Calculated properties

At the HSE06 hybrid DFT level, a (010)-oriented surface of CdZn3S3Se [Cm] (slab thickness = 5.9 Å) shows an ionization energy of 6.72 eV.

At the HSE06 hybrid DFT level, Eu substituting for Tm in TmH3 [P63/mmc] (1 in 6) shows a density of states within about 0.4 eV of the Fermi level of 0.055 states/eV per atom, a spin polarisation near the Fermi level of 97.35 %, a net spin moment of the cell of 16 μB and a largest spin moment on one atom of 5.952 μB.

At the HSE06 hybrid DFT level, a neutral Nb vacancy defect (8-fold site) in hexagonal Nb5Ge3 (calculated in a cell of 32 atoms) shows a density of states within about 0.4 eV of the Fermi level of 0.482 states/eV per atom.

At the rVV10 level, a freestanding sheet of Sb2S2Te [R3m] (thickness 1 layer) (remark: doubtful) shows an ionization energy of 5.24 eV.

At the optB88-vdW level, a (110)-oriented surface of LiNi2Si [Fm-3m] (slab thickness = 7.7 Å) shows a calculated band gap of 0.00 eV.

At the r2SCAN meta-GGA level, a (11-20)-oriented film of Ca2Mg2Cu (thickness ≈ 8 Å, indices referred to the ordered cell) shows a work function of 3.39 eV.

At the DFT (PBEsol) level, a (100)-oriented surface of Cd5S3SeTe [Imm2] (slab thickness = 6.4 Å) shows an ionization energy of 5.31 eV.

At the r2SCAN meta-GGA level, a (100)-oriented surface of Sr2GaNbO6 [I4/m] (slab thickness = 8.3 Å) shows a mean distance to the nearest neighbour of 2.024 Å, a distance between the film's outermost nuclei of 7.684 Å and a shortest distance between two atoms of 1.818 Å.

According to DFT (PBEsol), Nb2Pd4InGa [Pmmm] has a density of states within about 0.4 eV of the Fermi level of 0.649 states/eV per atom.

At the DFT (PBEsol) level, the (110) surface of V3Ni2 [I4/mmm] (5.3 Å film) shows a density of states within about 0.2 eV of the Fermi level of 1.321 states/eV per atom.

According to MACE-MPA-0 (machine-learned potential), an O substitutional on N (site 1 of 4) in Sc7AlN8 [Pmmm] (site fraction 1/16) has a substitution energy of -3.45 eV.

According to r2SCAN0, a Pb substitutional on Y (site 1 of 2) in La3YO6 [R-3] (site fraction 1/4) (remark: doubtful) has a calculated widest gap near the Fermi level of 2.189 eV.

At the HSE06 hybrid DFT level, a (11-20)-oriented surface of SrTiO3 [R-3] (slab thickness = 8.0 Å) shows an ionization energy of 6.74 eV. Experiment gives SrTiO3 (cubic perovskite, Pm-3m) an ionisation energy of 7.5 eV ((001) face, photoelectron spectroscopy).

According to HSE06 hybrid DFT, a (111)-oriented surface of Pd6Zn2B [Fm-3m] (slab thickness = 4.6 Å) (remark: doubtful: it includes the strain energy of another functional's geometry) has a surface energy of 1.32 J/m².

At the DFT (PBEsol) level, a (010)-oriented surface of Y3CoTe [P2_1/m] (slab thickness = 5.8 Å) shows a surface energy of 1.10 J/m².

At the r2SCAN meta-GGA level, Mg2TaPt3 [P4/mmm] shows a volume of 15.7 Å³ per atom.